First-principles data

crystal, space group, case, theory, remark, result, experimental value
Mn3Fe6Ga3Ge2, Cmcm, -, DFT (r2SCAN), -, magnetization M 1.81 μB/atom, -
Ti2In2N, P-3m1, -, r2SCAN+rVV10, -, volume per atom 16.2 Å³ per atom, -
double perovskite Ca2GaTaO6, -, -, DFT (r2SCAN), -, compression modulus 185 GPa, -
RaAl2Ge2, P4/nmm, -, DFT (r2SCAN), -, magnetization M 0.00 μB/atom, -
NaLiMoO4, P4122, -, DFT (r2SCAN), -, self-trapping energy E_ST of a hole 0.85 eV; hole polaron level above the VBM 2.31 eV, -
Ni2RuZnGa2, Cmmm, -, DFT (r2SCAN), -, calculated bandgap energy 0.00 eV, -
TaAu2(001) surface, P4/nmm, -, DFT (r2SCAN), -, E_vac − E_F 4.91 eV, -
LaMgFeH7, R-3m, "element: H, temperature: 600, vacancies: 2", "PET-MAD corrected by r2SCAN, by classical dynamics", -, "log₁₀ D*(H) (value or upper bound, 600 K, 2% H vacancies, MD with a DFT-corrected MLIP) -5.48 cm²/s; log H-ion conductivity (or upper bound) at 600 K with 2% H vacancies 0.19 log₁₀ of S/cm; Arrhenius barrier E_act for H diffusion at a vacancy fraction of 2% on H sites, by MD with a DFT-corrected force field 0.17 eV", -
fourfold vacancy beside two Sc in HfO2 at Δμ(O) = −2 eV, -, -, "VASP (HSE06 single points, Freysoldt)", -, trap depth of the first electron 1.68 eV; E_rel (first electron) 1.17 eV, -
ThOS, P4/nmm, -, DFT (r2SCAN), -, volume per atom 17.9 Å³ per atom, volume 17.66 Å³/atom (diffraction)
Er2Pt, Pnma, -, DFT (r2SCAN), -, ΔH_f -1.09 eV/atom, -
Rb2In2HfO6, C2/m, -, hybrid DFT (HSE06), -, calculated direct band gap 4.29 eV, -
"solid solution of 40 mol% AlSb in GaSb, Be-doped at a level of 10^19.5 cm⁻³, grown under hydrogen (10^−3 bar, 650 °C, anion share 0.85) and thermally annealed at 350 °C", -, -, our DFT code (r2SCAN), -, log₁₀ of the valence-band hole concentration in cm⁻³ 19.50; log10 of the compensating charge density in e/cm³ 14.56; log10 concentration at the solubility limit (at./cm³) 20.40; supersaturation expressed as a chemical potential difference -0.424 eV, -
BiTeCl(0001) surface, P63mc, -, r2SCAN+rVV10, -, surface energy 0.15 J m⁻², -
BaMgPt, P4/nmm, (001) surface, DFT (r2SCAN), -, E_vac − E_F 2.22 eV, -
monoclinic Li3InCl6, -, hydrogen interstitial, "the study of a defect (r2SCAN+rVV10, against HSE06's band edges)", -, E_f(defect) at E_F = (E_V + E_C)/2 for the most favorable chemical potentials 1.02 eV, -
"SnS, doped with 10^19.55 cm⁻³ Na, grown at 300 °C with anion share 1", -, -, VASP (PBEsol with hybrid band edges), "in holes, at the solubility limit", doping limit in cm⁻³ (log10) 19.70, -
MgAl2Se4, I-4, Be on Al's site, "the study of a defect (r2SCAN+rVV10, against HSE06's band edges)", -, E_f(defect) at E_F = (E_V + E_C)/2 for the most favorable chemical potentials 0.40 eV, -
BaSrAuGa(211) surface, F-43m, -, r2SCAN+rVV10, -, surface energy 0.73 J m⁻², -
Ca2Pd3Ge(10-11) surface, R-3m, -, DFT (r2SCAN), -, surface energy 1.09 J m⁻², -
PrNiHgH2, P63/mmc, -, DFT (r2SCAN), -, volume per atom 14.3 Å³ per atom, -
Na2SeO4, Fddd, -, DFT (r2SCAN), -, magnetization M 0.00 μB/atom, -
BaWS4(100) surface, I-4, -, "HSE06, with the vacuum from r2SCAN+rVV10", -, HSE06 ionisation potential (IP) for the lowest-energy facet 6.69 eV; HSE06 electron affinity 4.27 eV, -
beta-AgVO3, Cm, -, r2SCAN+rVV10, -, calculated bandgap energy 1.67 eV, -